## InGaAl2O6 (No. 146)
PBE+D3(BJ) results
calculated VBM–CBM gap: 3.3 eV

## LaRu3Si2 (No. 191)
PBE results
D(E) averaged from about 0.2 eV below to about 0.2 eV above EF: 0.922 states/eV per atom

## TaNbW2 (No. 10)
SCAN results
D(E) averaged from about 0.4 eV below to about 0.4 eV above EF: 0.660 states/eV per atom

## Al2PAs (No. 156), +3.6% biaxial strain parallel to (0001), zero out-of-plane strain
HSE06@PBE results
calculated VBM–CBM gap: 2.1 eV

## Al2PSb (No. 160), at p = 4 GPa
r2SCAN results
mean atomic volume: 23 Å^3/atom

## GeSi3 (No. 156), +0.8% [0001] uniaxial strain
PBE results
lowest zone-center optical phonon frequency (negative if imaginary): 89.22 cm^-1

## YScGaN3 (No. 156)
r2SCAN results
remark: doubtful: it includes the strain energy of another functional's geometry
formation energy: -1.4 eV atom⁻¹

## NiCu3Al3 (No. 8)
PET-OMat-S (machine-learned potential) results
mean atomic volume: 13 Å^3/atom

## CuAu-ordered GaAlN2 (P-4m2), +3% uniaxial strain along [001]
revTPSS results
E(ε) − E(0): 5.079 meV/atom
uniaxial stress (tension positive): 5.274 GPa

## ThPd2Ge2 (I4/mmm)
SevenNet-0 (machine-learned potential) results
compression modulus: 124 GPa

## In4TeSe2S (No. 42)
LAK results
conduction-band effective mass: 0.40 m0

## NiCu3 (Cmmm)
PBEsol results
unit-cell edge length a: 5.016 Å
cell length b: 7.012 Å
unit-cell edge length c: 2.512 Å
density: 9.372 g/cc
mean nearest-neighbor separation: 2.495 Å
smallest first-neighbour distance of copper: 2.495 Å

## Cd6ZnS7 (No. 119)
LDA results
formation energy: -0.7 eV atom⁻¹

## rock-salt hafnium mononitride (No. 225), at p = 8 GPa
PBEsol results
unit-cell edge length a: 4.458 Å
density: 14.43 g/cc
mean nearest-neighbor separation: 2.229 Å
smallest first-neighbour distance of hafnium: 2.229 Å
longest center-to-vertex distance in the Hf coordination polyhedron: 2.229 Å
relative volume variation: -2.572 %
experimental value: HfN (Fm-3m) at ambient pressure: density 14 g/cm³; HfN (cF8, Fm-3m) at ambient pressure: a = 4.53 Å (powder, made by milling Hf in nitrogen)

## Sn2S3Se, sheet, +6% uniaxial strain along a shortest lattice vector, other dimensions held
LDA results
IP: 6.8 eV

## delta2-molybdenum mononitride, -2.4% [0001] uniaxial strain
PBE results
mean atomic volume: 10 Å^3/atom
experimental value: unstrained MoN (P63mc): volume 10.01 Å³/atom (diffraction)

## Zn2SnGeO6 (No. 146)
PBEsol results
directional harmonic mean hole mass ⟨1/mh*⟩⁻¹: 2.615 m0

## antifluorite lithium sulphide (No. 225)
r2SCAN+D3(BJ) results
lowest zone-center optical phonon frequency (negative if imaginary): 346.5 cm^-1

## Ag3Cu3AlSn (No. 6)
PBE results
mean atomic volume: 16 Å^3/atom

## sodium lutetium sulfide (No. 166), +4.5% strain along [1-100], no Poisson relaxation
TASK results
calculated VBM–CBM gap: 3.7 eV

## HfTi3O8 (Cm), +3.6% biaxial strain in the (001) plane, other dimensions held
GFN1-xTB (tight binding) results
conduction-band effective mass: 2.78 m0

## KScTi2O6 (No. 38), at p = 10 GPa
PBE results
calculated VBM–CBM gap: 2.4 eV

## Cu2InAlO4 (No. 164)
PBEsol results
mean atomic volume: 12 Å^3/atom

## InGa6AlN8 (No. 6)
PBEsol results
unit-cell edge length a: 5.225 Å
cell length b: 3.210 Å
unit-cell edge length c: 11.18 Å
density: 5.954 g/cc
mean nearest-neighbor separation: 1.941 Å
∠(a, c) of the conventional cell: 90.12 °

## Cd3S2Te (No. 119)
PBEsol results
mean atomic volume: 27 Å^3/atom

## SnMoS4 (No. 187)
LDA results
formation energy: -0.6 eV atom⁻¹

## zirconium nitride bromide, ultrathin sheet
PBEsol results
unit-cell edge length a: 3.616 Å
mean nearest-neighbor separation: 2.376 Å
thickness between the outermost atoms: 6.505 Å
smallest first-neighbour distance of zirconium: 2.131 Å
longest center-to-vertex distance in the Zr coordination polyhedron: 2.150 Å

## Al3PN2 (No. 36)
PBEsol results
unit-cell edge length a: 10.15 Å
cell length b: 5.765 Å
unit-cell edge length c: 5.333 Å
density: 2.979 g/cc
mean nearest-neighbor separation: 1.982 Å

## TiWC (P3m1), at 2.5 GPa
PET-MAD-S 1.6 (machine-learned potential) results
remark: without LO-TO splitting
highest optical phonon frequency at Γ: 675 cm^-1

## InSn (No. 194), (11-20) biaxial strain, ε = +1%
PBEsol results
unit-cell edge length a: 4.414 Å
unit-cell edge length c: 6.790 Å
density: 6.859 g/cc
mean nearest-neighbor separation: 3.048 Å
smallest first-neighbour distance of tin: 3.048 Å
longest center-to-vertex distance in the Sn coordination polyhedron: 3.049 Å

## CrGa4 (No. 71), in the unit cell of MoGa4
PBE results
remark: doubtful
magnetic moment: 0.4 μB/atom

## YSc3Al2N6 (No. 164)
PBE results
mean atomic volume: 11 Å^3/atom